Crystal & Space group & Case & Functional & Remark & Result & observed \\
\hline
zircon-type ZrSiO₄ & - & - & HSE06 hybrid DFT & - & unit-cell edge length a 6.617 Å; c-axis length 5.967 Å & a = 6.604, c = 5.978 Å (diffraction) \\
BaAu₂ZnIn intermetallic & I4̄m2 & (100) surface plane, 6.7 Å thick film & r2SCAN meta-GGA & - & density of electronic states g(E) within roughly 0.2 eV on either side of the Fermi level 0.433 states/eV per atom & - \\
magnesium sulfide MgS₂ & Pa3̄ & (001) surface plane, 6.1 Å thick film & DFT (PBEsol) & - & surface energy σ 0.44 J/m2 & - \\
yttrium scandium telluride YScTe₃ & P2₁/m & (010) surface plane, 6.3 Å thick film & HSE06 hybrid DFT & - & computed band gap 1.50 eV & - \\
sodium beryllium phosphide NaBeP & P6̄m2 & (112̄0) surface plane, 20.1 Å thick film & r2SCAN meta-GGA & - & surface energy σ 1.00 J/m2 & - \\
MnHgC4N4S4 & P1 & - & HSE06 hybrid DFT & - & computed largest eigenvalue gap in the neighborhood of the Fermi level 3.381 eV; computed gap between the highest occupied and lowest unoccupied levels 3.381 eV; largest atomic spin magnetic moment 4.476 μ_B & - \\
palladium nickel antimonide PdNiSb & F4̄3m & (110) surface plane, 10.4 Å thick film & r2SCAN meta-GGA & - & nearest-neighbor distance averaged over all atoms 2.527 Å; film thickness measured between the outermost atomic centers 8.293 Å; minimum distance between any two atoms 2.520 Å & - \\
Pd₄Ag₅ intermetallic & I4/mmm & (001) surface plane, 6.0 Å thick film & HSE12s & - & computed band gap 0.00 eV & - \\
potassium barium niobium oxide KBa₃Nb₄O₁₂ & P4/mmm & neutral niobium self-interstitial (Nbᵢ), relative to the pure elements, supercell of 40 atoms & SG4 & doubtful: it includes the strain energy of another functional's geometry & energy of formation 6.22 eV & - \\
magnesium rhodium germanide MgRh₄Ge₆ & I4̄2m & (001) surface plane, 9.0 Å thick film & HSE06 hybrid DFT & - & workfunction 5.03 eV & - \\
HfTaFe₄ intermetallic & P3̄m1 & neutral antisite tantalum on the iron sublattice (Ta_Fe) (site 3 of 3), relative to the pure elements, supercell of 36 atoms & r2SCAN meta-GGA & - & energy of formation 0.62 eV & - \\
zinc-blende AlAs & F-43m & neutral Al vacancy, 54-atom cell, As-rich & PBEsol+D3 & doubtful: it includes the strain energy of another functional's geometry & energy of formation 3.15 eV & - \\
titanium chromium nitride Ti₂CrN₃ & C2/m & - & r²SCAN+rVV10 & - & density of electronic states g(E) within roughly 0.4 eV on either side of the Fermi level 0.391 states/eV per atom; spin polarization around the Fermi energy -17.54 %; largest atomic spin magnetic moment 2.233 μ_B & - \\
α-arsenic selenide & - & bismuth replacing selenium (Bi_Se) (site 2 of 3), sublattice concentration 1/24 & r²SCAN+rVV10 & doubtful: it includes the strain energy of another functional's geometry & substitution energy E_sub 1.14 eV & - \\
IrP2 & P21/c & - & r2SCAN meta-GGA & - & computed largest eigenvalue gap in the neighborhood of the Fermi level 0.741 eV; computed gap between the highest occupied and lowest unoccupied levels 0.741 eV & optical gap = 1.1 eV (298 K) \\
InAlSb2 & P-4m2 & neutral Sb vacancy (next to 4 Al), 32-atom cell, from the pure elements & HSE06 hybrid DFT & doubtful: it includes the strain energy of another functional's geometry & energy of formation 4.17 eV & - \\